DFT results

We ran DFT (LDA) on tetragonal Pb₂SrCaTi₄O₁₂ [I4/mmm] and found that its volume per atom is 11 Å3/atom. When Re3B (Cmcm) at ambient pressure is measured, the volume is 12.21 Å³/atom (diffraction). We ran PET-MAD-S 1.6 (machine-learned potential) on orthorhombic rhenium boride (Re₃B) [Cmcm] (at p = 20 GPa) and found that its volume per atom is 12 Å3/atom. When ScIn2BN4 [P3m1] is calculated with DFT-r2SCAN, the volume per atom is 13 Å3/atom. When HfWN2 [P-6m2] (+2% biaxial strain in the (10-10) plane) is calculated with SevenNet-l3i5 (machine-learned potential), the volume per atom is 11 Å3/atom. We ran DFT-PBEsol on cubic lithium palladium antimonide (Li₂PdSb) [F-43m] and found that its volume per atom is 16 Å3/atom. Measurements on LiAg2Sn (Fm-3m) find a volume of 17.90 Å³/atom (293 K, diffraction). We ran SCAN on Heusler LiAg2Sn [Fm-3m] and found that its volume per atom is 18 Å3/atom. We ran SevenNet-l3i5 (machine-learned potential) on CrMoCSi [R3m] and found that its volume per atom is 12 Å3/atom. We ran PET-OMat-S (machine-learned potential) on WTaAl10 [P312] and found that its volume per atom is 16 Å3/atom.